Computed values

Compound & Space group & Functional & Remark & Result & experiment \\
\hline
R-3m KBiS2(10-14) on F-43m SiC(110) & - & r²SCAN+rVV10 & - & work of separation 1.41 J/m2; shortest nearest-neighbour distance across the interface 2.18 Å; dipole-induced potential shift at the interface -2.42 eV & - \\
CuAu(101)/Ca-terminated orthorhombic perovskite-structured CaTiO3(010) & - & r²SCAN+rVV10 & this method failed a lab check: a work of adhesion's change between two substrates & work of separation 0.920 J/m2; min(W_sep, 2γ_metal) 0.920 J/m2; angle of contact 110 ° & - \\
tetragonal CuGaSe2(110) covered by cubic Na2Se(110), coincidence cell 2 & - & r²SCAN+rVV10 & - & work of separation 0.525 J/m2; shortest nearest-neighbour distance across the interface 2.41 Å; dipole-induced potential shift at the interface -1.36 eV & - \\
P4/mbm Nb3Si2(110) on Pm-3m KMgF3(110) & - & r²SCAN+rVV10 with HSE06 band edges & this method failed a lab check: a barrier's change between two metals on one substrate & Schottky barrier to the conduction band 2.59 eV; Schottky barrier to the valence band 7.21 eV & - \\
Cu(111) on MgO(110) (rock salt structure) & - & r²SCAN+rVV10 with HSE06 band edges & - & Schottky barrier to the conduction band 3.02 eV & - \\
BaY2Si2O7F2 & P-1 & r2SCAN & - & V/N 13.4 Å^3/atom & volume = 13.37 Å³/atom (293 K, diffraction) \\
Ni(111)/rock salt-structured KCl(001) & - & r²SCAN+rVV10 & - & interface spacing 2.64 Å & - \\
W0.75Mo0.25S2/PtS2 vdW heterojunction & - & r²SCAN+rVV10 with HSE06 band edges & - & conduction band lineup (top layer measured from the bottom layer) 0.356 eV & - \\
cubic CdSe(110) covered by cubic Co(111), coincidence cell 2 & - & r²SCAN+rVV10 & - & shortest nearest-neighbour distance across the interface 2.40 Å; dipole-induced potential shift at the interface 0.752 eV & - \\
tetragonal CuGaS2(101)/hexagonal ZnO(11-20) heterojunction & - & r²SCAN+rVV10 with HSE06 band edges & - & valence band lineup (film measured from the substrate) 1.64 eV; conduction band lineup (film measured from the substrate) 1.31 eV & - \\
Ge0.125Si0.875/Ge0.28125Si0.71875 heterojunction, pseudomorphic on Si(110) & - & HSE06 + spin-orbit coupling & - & conduction band lineup (second layer measured from the first layer) 0.0296 eV; valence band lineup (first layer measured from the second layer) -0.170 eV; calculated energy gap of the first layer 1.02 eV; calculated energy gap of the second layer 0.876 eV & - \\
tetragonal Sr4As2O(001)/cubic CaO(100) heterojunction & - & r²SCAN+rVV10 with HSE06 band edges & - & valence band lineup (film measured from the substrate) 2.61 eV; conduction band lineup (film measured from the substrate) -0.953 eV & - \\
cubic AlAs(110) covered by hexagonal Ti3Al(0001) & - & r²SCAN+rVV10 & - & shortest nearest-neighbour distance across the interface 2.43 Å; dipole-induced potential shift at the interface -0.0626 eV & - \\
Pnma GdAlO3(100) on F-43m InP(110) & - & r²SCAN+rVV10 with HSE06 band edges & 4f levels left out & valence band lineup (film measured from the substrate) -2.68 eV; conduction band lineup (film measured from the substrate) 2.77 eV & - \\
Fm-3m Al(111) on Pm-3m YB6(111), fit 2 & - & r²SCAN+rVV10 & - & work of separation 1.89 J/m2; shortest nearest-neighbour distance across the interface 2.30 Å; Φ(film) − Φ(substrate) -0.0633 eV & - \\
cubic Bi12SiO20(110) covered by orthorhombic ScAlN2(110) [wurtzite (10-10)] & - & r²SCAN+rVV10 & - & work of separation 1.92 J/m2; shortest nearest-neighbour distance across the interface 1.84 Å; dipole-induced potential shift at the interface 0.136 eV & - \\